Calculated properties

[DFT-PBEsol] Cd7HgS2Se6 [P3m1], neutral Hg-on-S antisite (next to 3 Cd and 1 Hg), 32-atom cell, from the pure elements: E_f = 2.92 eV
[BEEF-vdW] BaP2O4H4 [Ccce], neutral point defect V_{O}, 44-atom supercell, referenced to the pure elements (remark: doubtful: it includes the strain energy of another functional's geometry): E_f = 4.20 eV
[DFT-HSE06] lanthanum tantalate (LaTaO4) [Cmc21], point defect Nb_{Ta}, 1 out of 4: unit-cell parameter a = 3.937 Å, lattice parameter b = 14.77 Å, c-axis length = 5.644 Å, average nearest-neighbor distance at the 6-coordinate dopant site = 1.983 Å, change in average atomic volume = -0.154 %
[r2SCAN+rVV10] InCdAg3Au4 [Cm] (remark: doubtful: it includes the strain energy of another functional's geometry): ΔE_mix vs. C2/m Au4Ag3In2 and C2/m Au4Ag3Cd2 = 4.442 meV per atom
[SevenNet-0 (machine-learned potential)] TaZrK2O6 [Fm-3m], point defect Nb_{Zr}, 1 out of 4: energy of substitution = -0.35 eV
[DFT-PBEsol] Ag2SiSe3 [Cmc21] (remark: without LO-TO splitting): highest Γ-point phonon frequency = 438 cm⁻¹
[DFT-HSE06] NbCo4Au [F-43m], neutral H interstitial, 24-atom cell, from the pure elements (remark: doubtful: it includes the strain energy of another functional's geometry): E_f = -0.08 eV
[DFT (LDA)] Sn4Cd2Pb2Te7S [Cm] (remark: doubtful: it includes the strain energy of another functional's geometry): ΔE_mix vs. Imma PbCdSn2Te4 and Imma PbCdSn2S4 = 18.57 meV per atom
[SevenNet-l3i5 (machine-learned potential)] GaV4SiN2 [P-6m2], point defect In_{V} (site 1 of 2), 1 out of 16: energy of substitution = 3.26 eV
[DFT-HSE06] Sb2ScAlO6 [R3m]: theoretical density = 5.241 g cm⁻³, nearest-neighbor distance averaged over all atoms = 1.955 Å, unit-cell parameter a = 5.605 Å, c-axis length = 14.37 Å, mean Al–neighbor distance (6 nearest neighbors) = 1.953 Å, mean Sc–neighbor distance (6 nearest neighbors) = 2.126 Å
[DFT-r2SCAN] NiCo2Rb2S4 (1 1 0) surface [Fmmm], 7.3-Å-thick slab: total magnetic moment per atom = 0.37 μ_B/atom
[DFT-PBEsol] FeCaPC [P4/nmm]: D(E) averaged from about 0.4 eV below to about 0.4 eV above EF = 0.743 states/eV per atom, spin polarisation in the vicinity of the Fermi level = -44.09 %, maximum atom-resolved spin moment = 0.827 μ_B
[DFT (LDA)] SnAg2S2Se [Cmc21] (remark: doubtful: it includes the strain energy of another functional's geometry): E_f = -0.22 eV atom⁻¹
[DFT-PBEsol] MgPt7Ge2Bi2 [Fmmm], point defect Ga_{Ge}, 1 out of 4: energy of substitution = 0.32 eV
[DFT-r2SCAN] ZnSnTe2, neutral point defect V_{Sn} in a sheet, calculated in a cell of 36 atoms: thickness between the outermost atoms = 5.023 Å, mean outward relaxation of the nearest neighbours around the defect = -0.001 Å, maximum host-atom displacement = 0.235 Å
[DFT-PBEsol] La2CoPtGe4 [Amm2]: D(E) averaged from about 0.2 eV below to about 0.2 eV above EF = 0.494 states/eV per atom, Voigt–Reuss–Hill shear modulus = 51.66 GPa, Young's modulus E in the Hill approximation = 134.0 GPa, Poisson's ratio (Hill) = 0.297, aggregate compressional wave velocity VP = 4.534 km s⁻¹, polycrystalline shear wave velocity = 2.437 km s⁻¹
[DFT-HSE06] Sc2CrC2 [C2/m], (001) surface, 16.5 Å film: work function Φ = 3.18 eV
[DFT-PBEsol] β-silver aluminate, point defect S_{O} (3-fold site), 1 out of 16: calculated width of the largest electronic gap close to EF = 0.383 eV, calculated ε(lowest unoccupied) − ε(highest occupied) = 0.383 eV [experiment: undoped AgAlO2 (Pna21): band gap 2.83 eV]
[DD-r2SCANH] wurtz-stannite CdCu2SiS4, point defect Ge_{Cu}, 1 out of 8: calculated ε(lowest unoccupied) − ε(highest occupied) = 1.091 eV, total spin magnetic moment of the cell = 1 μ_B, maximum atom-resolved spin moment = 0.320 μ_B
[DFT-HSE06] VInCsCl6 [P312], neutral point defect Va_{Cl}, 27-atom supercell, referenced to the pure elements (remark: not the ground state; doubtful: it includes the strain energy of another functional's geometry): E_f = 3.45 eV
[DFT-PBEsol] Sn2InPd2Au (11-20) surface [P-3m1], 4.6-Å-thick slab: D(E) averaged from about 0.2 eV below to about 0.2 eV above EF = 0.533 states/eV per atom
[AM05] TiAl [Pmma], (010) surface, 9.7 Å film: work function Φ = 3.60 eV
[DFT-PBEsol] Ni2CuAl4 [R3m], (11-20) surface, 5.5 Å film (remark: doubtful: the k-mesh, or the interpolation on it, may be too coarse): D(E) averaged from about 0.2 eV below to about 0.2 eV above EF = 0.611 states/eV per atom
[optB88-vdW] Nb8In [I4/mmm], (110) surface, 13.9 Å film: work function Φ = 4.81 eV
[DFT-r2SCAN] HfSnGe2O7 [C2], neutral point defect V_{Ge}, 33-atom supercell, referenced to the pure elements (remark: doubtful: two programs disagree under PBEsol): E_f = 2.64 eV
[rev-vdW-DF2] Sc4Ir3 [R-3m] (remark: doubtful: it includes the strain energy of another functional's geometry): E_f = -0.92 eV atom⁻¹
[DFT-r2SCAN] HfZr3Ti2Ni2 [I4mm]: D(E) averaged from about 0.4 eV below to about 0.4 eV above EF = 1.052 states/eV per atom, ΔE_mix vs. P4/mmm Hf2TiNi and P4/mmm Zr2TiNi = -0.020 meV per atom
[optB88-vdW] Al2SiTe [I-42d], (110) surface, 14.7 Å film: electron affinity (EA) = 4.38 eV
[DFT-PBEsol] Pd7Co [Fm-3m], neutral point defect H_{i}, supercell size: 32 atoms, chemical potential limit: Pd-rich: E_f = -0.18 eV
[DFT-PBEsol] Al3Ru4Mo [P4/mmm], neutral point defect V_{Al} (site 2 of 3), 32-atom supercell, referenced to the pure elements: E_f = 4.46 eV
[DFT-HSE06] α-Rb2Te [Pnma], (110) surface, 9.4 Å film: electron affinity (EA) = 1.32 eV [experiment: Rb2Te (phase not stated): electron affinity 0.5 eV]
[DFT-r2SCAN] Hf2PSe2 [R-3m], two-dimensional structure, 3L: calculated band gap = 0.00 eV